According to MACE-MPA-0 (machine-learned potential), AlBPSb in P3m1, trigonal has a bulk modulus of 86 GPa.
According to PBEsol, Heusler NbRu2Al has a bulk modulus of 250 GPa.
According to PBE, TaMo in Pm-3m, cubic has a bulk modulus of 230 GPa.
According to PBEsol, hexagonal Y2O3 in P-3m1, trigonal has a bulk modulus of 151 GPa. In the lab, Y2O3 (Ia-3) shows a bulk modulus of 145 GPa.
According to r²SCAN, L12 ScAl3 in Pm-3m has a bulk modulus of 94 GPa. Measurements on ScAl3 (Pm-3m) find a bulk modulus of 91.5 GPa (L12 ordered cubic, 298 K).
According to r²SCAN, PdCuSn2 in P-3m1, trigonal has a bulk modulus of 103 GPa.
According to PBEsol, MgPt in P-6m2 has a bulk modulus of 135 GPa.
At the PBEsol level, ordered YCd0.5Hg0.5 in P4/mmm, tetragonal shows a bulk modulus of 69 GPa.
According to PBEsol, stannite Cu2ZnGeSe4 in I-42m, tetragonal has a bulk modulus of 70 GPa.
According to PBEsol, half-Heusler ScAuSn in F-43m has a bulk modulus of 102 GPa.
At the PBEsol level, C1b MgAgAs shows a bulk modulus of 75 GPa.
According to rev-vdW-DF2, ordered Sc0.5In0.5N in P3m1, trigonal has a bulk modulus of 132 GPa.